* HgSr₂O₂Br₂ (C2/m, No. 12): PBEsol (remark: doubtful: two programs disagree under PBEsol) directionally averaged hole effective mass (harmonic mean) 1.572 m₀
* ZnHg₃La₄ (P4/mmm, No. 123), under an applied pressure of 8 GPa: r2SCAN electronic DOS in a window of about ±0.2 eV centered on the Fermi energy 0.866 states/eV per atom
* HfS₂ (hafnium(IV) sulfide) (Fd3̄m, No. 227): r2SCAN (remark: without LO-TO splitting) highest Γ-point phonon frequency 338 cm^-1 [experimental value: HfS2 (P-3m1): highest zone-centre phonon = 336 cm⁻¹ (single crystal, Raman scattering)]
* ZnHg₂Mg₂S₅ (Cm, No. 8): PET-OMat-S (machine-learned potential) volume 23.9 A^3/atom
* GaWS₄ (C2/m, No. 12): vdW-DF3-opt2 volume 18.7 A^3/atom
* PtNb (P4/nmm, No. 129): PET-OMAD-S (machine-learned potential) minimum optical phonon frequency ω_min at the Γ point (imaginary modes negative) 65.38 cm^-1
* Ga₃AlBa₂Te₈ (P4̄2m, No. 111): N12 volume 34.6 A^3/atom
* RuPbTeO₆ (P312, No. 149), under an applied pressure of 5 GPa: MACE-MPA-0 (machine-learned potential) (remark: without LO-TO splitting) highest Γ-point phonon frequency 592 cm^-1
* La5LuIn2N2 (I4/mmm): SevenNet-0 (machine-learned potential) volume 26.0 A^3/atom
* SnSc₂Mg (P4/mmm, No. 123): PBEsol electronic DOS in a window of about ±0.2 eV centered on the Fermi energy 1.067 states/eV per atom, Fermi-surface average of vF 2.639 10⁵ m/s, arithmetic mean of the Voigt and Reuss shear moduli 41.12 GPa, aggregate Young's modulus Y (VRH) 102.6 GPa, second-order elastic constant C11 120.0 GPa, second-order elastic constant C12 25.27 GPa
* Sc₂MgGeO₆ (P3̄m1, No. 164), biaxially strained by +1.6% in the (0001) plane: LDA+SOC minimum optical phonon frequency ω_min at the Γ point (imaginary modes negative) 66.85 cm^-1
* PtFe₇ (Im3̄m, No. 229): PBEsol second-order elastic constant C44 132.9 GPa, highest spin moment of any atom 2.684 Bohr magnetons, VRH Poisson's ratio 0.299, longitudinal sound velocity vl (polycrystalline) 5.658 km s⁻¹, polycrystalline transverse sound velocity 3.027 km s⁻¹, elastic-constant Debye temperature TD 440.8 K
* Sr4ZnCdP2As2 (Pm): HSE06 volume 29.1 A^3/atom
* Ca2SbN3 (C2/c): HSE06 calculated minimum direct energy gap 2.511 eV
* SiGe (P2₁, No. 4), -3% [100] uniaxial strain: r2SCAN (remark: without LO-TO splitting) highest Γ-point phonon frequency 485 cm^-1 [experimental value: Si0.5Ge0.5 (diamond-type random alloy, Fd-3m): highest zone-centre phonon = 490 cm⁻¹ (film, 300 K, Raman scattering)]
* quartz (silicon(IV) oxide) (P3₂21, No. 154): r2SCAN minimum optical phonon frequency ω_min at the Γ point (imaginary modes negative) 129.3 cm^-1
* AlN (aluminium nitride), [0001], [11̄00] shear strain component = +2.25%: r2SCANh calculated minimum direct energy gap 5.685 eV, ΔE vs. the undeformed cell 2.068 meV atom⁻¹, shearing stress 2.855 GPa [experimental value: unstrained AlN (2H, P63mc): band gap = 6.2 eV (300 K)]
* Pd₃AgTa₆ (Amm2, No. 38), with the lattice vectors of Ta₆AgAu₃: r2SCAN calculated band gap 0.00 eV
* LiTaOsPb (F-43m): PBEsol volume 16.2 A^3/atom
* CdZn3Se2Te2 (Pm), -1.2% biaxial strain in the (010) plane: PBEsol volume 26.1 A^3/atom
* In₄N₃As (P3m1, No. 156), -3.6% [0001] uniaxial strain: SOGGA (remark: doubtful: the k-mesh, or the interpolation on it, may be too coarse; without LO-TO splitting) highest Γ-point phonon frequency 536 cm^-1
* NbAg₃S₂Se₂ (Cmm2, No. 35): vdW-DF3-opt1 directionally averaged hole effective mass (harmonic mean) 0.646 m₀
* SnZrO₄ (P4̄2₁m, No. 113), superlattice, 2/2 stacking: GW (G0W0 from r2SCAN) calculated band gap 4.59 eV
* Mo2CrMn3 (R-3m), -0.5% biaxial strain in the (0001) plane: PBEsol (remark: without LO-TO splitting) highest Γ-point phonon frequency 363 cm^-1
* W₂HfSi₂C₅ (R3m, No. 160): PBEsol formation enthalpy 0.25 eV/atom
* Ni₂TaSi₃ (P4̄m2, No. 115): r2SCAN+rVV10 formation enthalpy -0.33 eV/atom
* CoSr₃O₆ (C2/m, No. 12): PBEsol net magnetic moment μ 0.30 μB per atom
* MgC₂ (magnesium dicarbide) (P4₂/mnm, No. 136), biaxially strained by -0.5% in the (001) plane: HSE06 calculated band gap 3.78 eV
* Nb₂S (P4/nmm, No. 129), +2% [110] uniaxial strain: HSE06+D3(BJ) electronic DOS in a window of about ±0.2 eV centered on the Fermi energy 0.473 states/eV per atom, ΔE vs. the undeformed cell 7.103 meV atom⁻¹, σ (uniaxial, tension positive) 6.884 GPa
* IrCsS₂ (R3m, No. 160): HISS calculated band gap 2.92 eV
* B₇P₂As₃Sb₂ (R3m, No. 160): PBEsol volume 14.2 A^3/atom
* Y₂O₂Te (yttrium oxytelluride) (I4/mmm, No. 139): PET-OMAD-S (machine-learned potential) bulk elastic modulus 81 GPa